Computed values

Calculations on PdRhAs in P-62m, no. 189 with revTPSS (remark: doubtful: it includes the strain energy of another functional's geometry) yield a formation energy of -0.49 eV atom⁻¹.
Calculations on MoCsSO<sub>6</sub> in P312, no. 149 with WC yield a DOS near E<sub>F</sub> (about ±0.2 eV) of 0.233 states/eV per atom, a spin polarization ratio near the Fermi energy of 29.77 % and a largest local magnetic moment (spin contribution) of 0.348 μ_B.
Calculations on KRbCs<sub>4</sub>P<sub>2</sub> in P-62m, no. 189 with PET-OMat-S (machine-learned potential) yield a formation energy of -0.17 eV atom⁻¹.
Calculations on wolframite-type VInO<sub>4</sub> in P2/c, no. 13 (+1% (100) biaxial strain) with PBEsol yield a volume of 11.1 Å³/atom. When unstrained VInO4 (Cmcm) is measured, the volume is 13.53 Å³/atom (diffraction).
Calculations on C17H10N5O8Te4 in P-1 with PBEsol+D3(BJ) (remark: doubtful) yield a reciprocal of the direction-averaged inverse hole effective mass of 1.150 m_e.
With PBEsol, we obtain for Ge2Si7C in Imm2 a bulk modulus of 99 GPa.
With SevenNet-l3i5 (machine-learned potential), we obtain for In<sub>2</sub>CuCoNi<sub>2</sub> in P3m1, no. 156 (+3% (0001) biaxial strain) a strain energy of 19.33 meV/atom and a mean biaxial stress (tension positive) of 7.102 GPa.
Calculations on SnTaHfTe<sub>6</sub> in P3m1, no. 156 (+1% [11-20] uniaxial strain) with r2SCAN+D3(BJ) yield an average transverse strain of -0.270 %.
With vdW-DF3-opt1, we obtain for WOCl<sub>4</sub> in I4, no. 79 a volume of 22.5 Å³/atom. When it is measured, the volume is 23.94 Å³/atom (diffraction).
Calculations on Mn<sub>3</sub>NbTe<sub>4</sub> in P-43m, no. 215 with LDA+SOC yield a computed band gap of 0.00 eV.
With GLLB-SC, we obtain for ordered Cd<sub>0.5</sub>Zn<sub>0.5</sub>S in P3m1, no. 156 (-1% (0001) biaxial strain) a computed minimum direct band gap of 2.633 eV.
With PBEsol+DMFT, we obtain for NiFe<sub>3</sub> in P2/m, no. 10 (+1% [100] uniaxial strain) a largest screened d-shell local moment in the paramagnetic phase of 1.920 μ_B and a highest instantaneous on-site magnetic moment of the d electrons of 2.415 μ_B.
With r2SCAN, we obtain for CrGaBr2F in P4/mmm (spins alternating (001) planes) a DOS near E<sub>F</sub> (about ±0.4 eV) of 0.128 states/eV per atom and a largest local magnetic moment (spin contribution) of 3.470 μ_B.
With r2SCAN+D3(BJ), we obtain for V2Sn3Se10 in P-3m1 (at 8 GPa) a DOS near E<sub>F</sub> (about ±0.4 eV) of 0.348 states/eV per atom, a spin polarization ratio near the Fermi energy of 72.73 % and a largest local magnetic moment (spin contribution) of 1.529 μ_B.
Calculations on Ni<sub>2</sub>W in I4/mmm, no. 139 with MS-PBEl yield a volume of 12.1 Å³/atom.
With EAM (force field), we obtain for CuMo<sub>4</sub>Ti<sub>5</sub> in P4/mmm, no. 123 a Hill-averaged shear modulus G<sub>H</sub> of 74.05 GPa, a Young's modulus E in the Hill approximation of 192.0 GPa, a C11 of 236.7 GPa, a C12 of 122.5 GPa, a C13 of 121.6 GPa and a C33 of 212.0 GPa.